Compound	Space group	Theory	net magnetization [μ_B/atom]	experiment
triclinic ZnCoY3	P-1	r2SCAN meta-GGA	0.00	-
orthorhombic AlAg2Sc2	Cmmm	r2SCAN meta-GGA	0.10	-
triclinic FeCaNa2Cl6	P1	r2SCAN+U	0.40	-
rhombohedral UY3Na4S8	R-3m	r2SCAN meta-GGA	0.00	-
HfMn6Si6	P6/mmm	r2SCAN meta-GGA	0.00	-
rock-salt CeSb	-	r2SCAN+rVV10	0.00	saturation moment per atom 1 μB (field-aligned paramagnetic phase above the 1/3 plateau, single crystal, SQUID magnetometry)
monoclinic MnSb2N4H8S4	C2/c	r2SCAN+rVV10	0.00	-
trigonal VBiTlBr6	P-31c	r2SCAN+U+rVV10	0.00	-